Calculations on Ir<sub>3</sub>Cu [P4/mmm, no. 123] with SevenNet-0 (machine-learned potential) yield a volume of 14.3 Å³/atom.

Calculations on NbTaMo<sub>4</sub> [Cmm2, no. 35] with r2SCAN+D3(BJ)-ATM+SOC yield a volume of 16.2 Å³/atom.

With r2SCAN, we obtain for SnSiS<sub>4</sub> [I-4, no. 82] a volume of 25.4 Å³/atom.

With SevenNet-l3i5 (machine-learned potential), we obtain for Y<sub>2</sub>HfNiCu<sub>2</sub>Al<sub>3</sub> [Amm2, no. 38] a volume of 17.8 Å³/atom.

With r2SCAN, we obtain for RbScTe<sub>2</sub> [R-3m, no. 166] (-0.5% strain applied along the [1-100] axis) a volume of 34.2 Å³/atom.

With r2SCAN, we obtain for W<sub>5</sub>AlN<sub>6</sub> [P3m1, no. 156] a volume of 11.5 Å³/atom.

Calculations on KBaP [F-43m, no. 216] with AFQMC yield a volume of 36.5 Å³/atom.

With r2SCAN, we obtain for YAlF<sub>6</sub> [Fm-3m, no. 225] (biaxially strained by -3% in the (001) plane) a volume of 14.9 Å³/atom.

With r2SCAN+SOC, we obtain for LaPtGa<sub>3</sub> [I4mm, no. 107] a volume of 20.0 Å³/atom.

Calculations on Cu<sub>2</sub>ZnIn<sub>2</sub>Se<sub>4</sub>S [Cm, no. 8] with r2SCAN yield a volume of 23.5 Å³/atom.

Calculations on MgCd2SeTe2 [Imm2] with PET-OMAD-S+D3(BJ) (machine-learned potential) yield a volume of 30.4 Å³/atom.

Calculations on Nb<sub>3</sub>In [Cmmm, no. 65] with optB86b-vdW yield a volume of 18.8 Å³/atom. Experiment gives Nb3In (Pm-3n) a volume of 18.64 Å³/atom (diffraction).

Calculations on Si<sub>2</sub>CGe [Pmn2<sub>1</sub>, no. 31] (-1.2% strain applied along the [010] axis) with r2SCAN yield a volume of 14.8 Å³/atom.

With HSE06, we obtain for CaCu<sub>4</sub>In [F-43m, no. 216] (+1.5% strain applied along the [001] axis) a volume of 16.2 Å³/atom.

Calculations on LuTi<sub>2</sub>AlGa<sub>3</sub> [Fmm2, no. 42] with r2SCAN yield a volume of 17.3 Å³/atom.

With MACE-MPA-0 (machine-learned potential), we obtain for Ag<sub>4</sub>Pd<sub>4</sub>Ge [I4/mmm, no. 139] a volume of 16.5 Å³/atom.